Simulation summary

In3GaP4 in Pmm2, +3% biaxial strain in the (001) plane, other dimensions held by HSE06@PBE => calculated VBM–CBM gap 1.10 eV; vs observed: In0.75Ga0.25P (P63mc): band gap 1.6 eV (nanostructure, 10 K, photoluminescence assigned to band-to-band emission)
ScAlO3 in R-3c, at 5 GPa by r²SCAN => volume per atom 9.2 Å³/atom; vs observed: ScAlO3 (Pnma) at ambient pressure: volume 9.30 Å³/atom (diffraction)
Cs3YBr6 in Fm-3m, No. 225 by PET-OMAD-S (machine-learned potential) => volume per atom 44.9 Å³/atom
GaAl2Sb3 in Imm2 by r2SCAN+rVV10 => ΔH_f -0.21 eV/atom